PBEsol predicts that tetragonal MoGe2 (+1.6% uniaxial strain along [001]) has a lowest ω_opt(Γ) (< 0 if imaginary) of 190.7 cm⁻¹.
HSE06 predicts that K4Pd2TeSe3 (space group Cm) (remark: doubtful: it includes the strain energy of another functional's geometry) has a K2PdSe2–K2PdTe2 mixing energy (Immm endmembers as reference) of 10.38 meV atom⁻¹.
r2SCAN gives tetragonal Rh2CoTi3 (space group P4/mmm) (remark: doubtful) a magnetization M of 0.03 Bohr magnetons per atom.
PBEsol gives rhombohedral TlRbI2 (space group R3m) an elastic Debye temperature θD of 97.67 K.
PBEsol predicts that theta-MnN (space group I4/mmm) (+1.5% uniaxial strain along [110]) has an average DOS within approximately ±0.4 eV of the Fermi level of 0.525 states/eV per atom, a highest zone-center phonon frequency of the computed cell of 521.8 cm⁻¹, a largest local spin magnetic moment μ_spin of 2.784 μ_B, an E(ε) − E(0) of 2.114 meV atom⁻¹ and a uniaxial stress σ (positive in tension) of 5.022 GPa. When unstrained MnN (theta-MnN, tetragonally distorted NaCl type, I4/mmm) is measured, the ordered moment is 3.3 μB (for Mn, 300 K, neutron powder diffraction).
SCAN predicts that cubic Al2CuCo (space group Fm-3m) (on the lattice of IrCuAl2) (remark: doubtful) has a magnetization M of 0.31 Bohr magnetons per atom.
r2SCAN gives Zn2SnSiO6 (space group R3) an ε(0) of 17.2.
LDA predicts that RbLiSe (space group P4/nmm) (on the lattice of KLiSe) has a C33 of 69.63 GPa, a C44 of 6.88 GPa, a νH of 0.337, a longitudinal wave velocity of the polycrystalline aggregate of 3.855 km/s, a transverse sound velocity vt of the polycrystalline aggregate of 1.911 km/s and an elastic Debye temperature θD of 226.1 K.
HSE06 gives chalcopyrite CuAlSe2 (space group I-42d) (+0.75% uniaxial strain along [110]) a computed minimum direct energy gap of 2.261 eV, an E(ε) − E(0) of 0.305 meV atom⁻¹ and a uniaxial stress σ (positive in tension) of 0.588 GPa. Experimentally, unstrained CuAlSe2 (I-42d) has a band gap of 2.67 eV (295 K).
PBEsol+SOC predicts that monoclinic Ni2MnCa2 (space group C2/m) has an average DOS within approximately ±0.4 eV of the Fermi level of 0.729 states/eV per atom, a largest local spin magnetic moment μ_spin of 3.416 μ_B and a maximum on-site orbital magnetic moment (absolute value) of 0.016 μ_B.
r2SCAN predicts that ZrAu4Zn3 (space group P4/mmm) has a theoretical density of 13.26 g/cm³, a ⟨dNN⟩ of 2.769 Å, a unit-cell parameter a of 4.427 Å, a unit-cell parameter c of 6.870 Å and an average nearest-neighbor distance at the 8-coordinate Zr site of 2.872 Å.
PBEsol predicts that HfSiSe4 (space group I41/amd) (remark: doubtful) has an ε(0) of 18.6.
PBEsol predicts that NiCuIn4 (space group P4/mmm) (at 1.5 GPa) has a computed VBM–CBM gap of 0.00 eV.
r2SCAN predicts that monoclinic Cd2MgPClI2 (space group Pm) has a conduction-band effective mass of 0.27 m₀.
HSE06 gives tetragonal Ir2MnTa (space group I-4m2) (remark: not the ground state) a compression modulus of 250 GPa.
HISS gives Y2ZnNi3 (space group R-3m) (remark: without LO-TO splitting) a highest phonon wavenumber at q = 0 (without LO–TO splitting) of 260 cm⁻¹.